DFT results

crystal; symmetry; method; atomic volume [Å³ per atom]; measured
W₂Nb; Fmmm; r2SCAN; 16.5; -
Cd₂Ge₃O₈; C2/m; r2SCAN; 11.4; -
In₂Ba₃P₄; Pnnm; r2SCAN+rVV10; 30.2; -
Cs3ZnI5; Pnma; r2SCAN+rVV10; 46.1; -
LaMoGe3; P63/mmc; r2SCAN; 19.9; -
MnCuTlBr₆; P312; r2SCAN+U+rVV10; 27.1; -
calcite-type ytterbium borate; -; r2SCAN; 11.4; YbBO3 (P63/mcm): volume = 10.53 Å³/atom (diffraction)
Sn₆AuNi; R3̄; r2SCAN; 24.0; -
NH₄NiMoSe₄; P1; r2SCAN+rVV10; 16.9; -
CoFe₂MgC; P4/mmm; r2SCAN; 11.6; -
In₃Ti₂; P4/m; r2SCAN; 19.9; -
Al₅Ba; P6/mmm; r2SCAN; 21.8; -
C₁₄H₁₅N₃O₄; P1̄; r2SCAN+rVV10; 8.8; -
Ca3Ni6Sb4As2; Immm; r2SCAN; 18.8; -
Ga₃Cu₁₂Ge; P4/mmm; r2SCAN; 12.2; -
Ga₈PtO₈; Fm3̄m; r2SCAN; 12.2; -
Bi₂In₉Ba₃; Immm; r2SCAN; 31.6; -
BaCaCuSi3; Fmmm; r2SCAN; 22.9; -
AuCuLaCa; F4̄3m; r2SCAN; 24.2; -
SnHfCaBaO₆; F4̄3m; r2SCAN; 13.8; -
In₃Zr₄Hf₂N₃; C2/c; r2SCAN; 17.2; -
C24H26CuO4; P-1; r2SCAN+rVV10; 8.8; -
PtCaP₂; P2/m; r2SCAN; 20.0; -
OsLa₆Cl₁₀; P1̄; r2SCAN+rVV10; 29.3; -